crystal, symmetry, theory, formation enthalpy [eV atom⁻¹], measured
CdCl2-type NiCl2, R-3m, DFT-r2SCAN, -1.07, formation enthalpy -305.3 kJ/mol (298 K)
Sr5Co2Fe2O11, Cm, r2SCAN+U, -2.32, -
YHg2, No. 191, DFT-PBE, -0.43, -
RbNiIO6, No. 149, r2SCAN+rVV10, -0.91, -
ZrCuSiAs, No. 129, DFT-r2SCAN, -0.68, -
BaCdSb2, No. 44, r2SCAN+rVV10, -0.78, -
TcSb2, Pnnm, r2SCAN+rVV10, -0.06, -
tetragonal Mn2Sb, No. 129, DFT-r2SCAN, -0.17, formation enthalpy -7.8 kcal/mol (298 K)
Cr2SbO6, C2/m, r2SCAN+U, -2.02, -
IrF3, No. 167, r2SCAN+rVV10, -1.56, formation enthalpy -1013 kJ/mol for Ir2F6 (0 K)
LiCo2Se2, No. 139, DFT-r2SCAN, -0.43, -
RbLaS2, R-3m, HSEsol, -2.10, -
EuF3, P63/m, DFT-r2SCAN, -3.97, EuF3 (Pnma): formation enthalpy -1571 kJ/mol (298 K)
CsRbNb2Cl6, Fm-3m, r2SCAN+rVV10, -1.69, -
Tl2AgBiF6, No. 14, DFT-r2SCAN, -2.00, -
Ra2Ba2Ta2O9, P63/mmc, DFT-r2SCAN, -3.18, -
Sc2Ir5BeB2, No. 127, DFT-r2SCAN, -0.89, -
RbNiFeF6, Pmmm, r2SCAN+U, -2.61, -
CsRhPd4As3, No. 63, DFT-r2SCAN, -0.45, -
LiAlSiS4, I-4, r2SCAN+rVV10, -1.16, -
shandite-type Rh3Pb2Se2, -, DFT-r2SCAN, -0.39, -
CuBe2AlS4, No. 7, DFT-PBE, -0.92, -
Ba2P2O7, No. 12, DFT-PBE, -2.67, -
KCa3SiCl3, Pm-3m, HSEsol, -1.66, -
SiO2N, No. 74, DFT-r2SCAN, -2.25, -
Al(CO3)(OH), No. 9, DFT-HSE06, -1.91, -
Ti2O3F2, No. 55, r2SCAN+rVV10, -3.43, -
ScUO4, No. 72, DFT-r2SCAN, -3.67, -
Th7B2C3, No. 6, DFT-r2SCAN, -0.35, -
Rb2Cu4Se3, No. 69, r2SCAN+rVV10, -0.40, -
BaNi2TeO6, No. 162, r2SCAN+U, -1.68, -
LiMnO3, C2/m, DFT-HSE06, -1.48, -